Computed values

1. cubic barium titanate, uniaxial strain ε = -1.6% along [110]: GGA-PBE V/N 13.0 Å³/atom; vs expt.: unstrained BaTiO3 (Pm-3m): volume 13.61 Å³/atom (diffraction)
2. Zr3Ti4N7 in No. 71, biaxially strained by -3% in the (100) plane: GGA-PBE V/N 10.3 Å³/atom
3. TlReS4 in No. 141, external pressure of 2 GPa: revTPSS V/N 27.5 Å³/atom
4. WN in P63/mmc: GGA-PBE V/N 10.3 Å³/atom; vs expt.: WN (P-6m2): volume 10.23 Å³/atom (diffraction)
5. YAlB2N4 in No. 156: PBE+D3(BJ) V/N 10.1 Å³/atom
6. Zn4SSe2Te in I-4, +0.75% uniaxial strain along [100]: PET-OMAD-S (machine-learned potential) V/N 22.9 Å³/atom
7. Hf3TiN4 in P21/m, -2.4% biaxial strain in the (100) plane: PET-OMat-S (machine-learned potential) V/N 10.9 Å³/atom
8. Sn4AsF4Cl in No. 8, biaxially strained by +3% in the (010) plane: vdW-DF2 V/N 26.2 Å³/atom
9. W2MoO9 in No. 164, uniaxial strain ε = -1.6% along [0001]: GGA-PBEsol V/N 13.7 Å³/atom
10. ZrGeO4 in Cmmm: MACE-MPA-0 (machine-learned potential) V/N 11.5 Å³/atom; vs expt.: ZrGeO4 (I41/a): volume 10.41 Å³/atom (diffraction)
11. MoFeB in Fmmm, +1% biaxial strain in the (001) plane: SevenNet-0 (machine-learned potential) V/N 11.0 Å³/atom
12. Hf2CoNi3Si4 in No. 21, biaxially strained by -2.25% in the (100) plane: SevenNet-l3i5 (machine-learned potential) V/N 13.4 Å³/atom
13. strontium hafnate in No. 160, external pressure of 5 GPa: RPBE (remark: doubtful) V/N 14.3 Å³/atom
14. K2PbSnO3 in C2, +2% biaxial strain in the (001) plane: SevenNet-l3i5 (machine-learned potential) V/N 23.1 Å³/atom
15. trigonal selenium in No. 154: PET-MAD-S 1.6+D3(BJ) (machine-learned potential) (remark: doubtful: it relaxed to a cell whose proportions differ from the given one's by over 8%) V/N 27.6 Å³/atom; vs expt.: volume 27.10 Å³/atom (diffraction)
16. ordered In0.2Ga0.8As0.4Sb0.6 in No. 119: GGA-PBEsol V/N 27.3 Å³/atom
17. tantalum pentoxide in No. 65, biaxially strained by -0.5% in the (010) plane: LDA V/N 13.5 Å³/atom; vs expt.: unstrained Ta2O5 (Pmmm): volume 12.73 Å³/atom (diffraction)
18. ordered Ge0.25Sn0.75O2 in No. 47: rigid-ion Morse (force field) V/N 11.3 Å³/atom
19. TiMoN2 in No. 164: PET-MAD-S 1.6 (machine-learned potential) V/N 9.9 Å³/atom
20. Cs2SnCl3I3 in No. 160: GGA-PBEsol V/N 38.5 Å³/atom
21. Cd4Ni2Se3Te3 in Pm: SevenNet-l3i5 (machine-learned potential) V/N 28.0 Å³/atom
22. NbSSe in P-6m2: GFN1-xTB (tight binding) V/N 16.2 Å³/atom
23. W2CSi in No. 166: r²SCAN V/N 12.5 Å³/atom
24. CdSnS2 in R3m, +0.75% uniaxial strain along [1-100]: PBE+D3(BJ) V/N 26.9 Å³/atom
25. ScLiSTe in Pmm2: PET-OMAD-S (machine-learned potential) V/N 21.7 Å³/atom
26. CoZn5O6 in No. 156, biaxially strained by +2% in the (0001) plane: SevenNet-l3i5 (machine-learned potential) V/N 12.6 Å³/atom
27. Ba2RuNbO6 in No. 123, biaxially strained by +1% in the (001) plane: GGA-PBE V/N 13.8 Å³/atom
28. TaMo2N3 in No. 187: PBE+SOC V/N 10.3 Å³/atom
29. ordered PbS0.5Se0.5 in No. 123: rSCAN V/N 27.8 Å³/atom
30. La4YLuO9 in Cm: MACE-MPA-0 (machine-learned potential) V/N 15.7 Å³/atom
31. Bi2TiCrO8 in I-4: GGA-PBE (remark: doubtful) V/N 13.2 Å³/atom
32. Al2NP in No. 156, biaxially strained by +2% in the (0001) plane: PET-MAD-S 1.6 (machine-learned potential) V/N 15.3 Å³/atom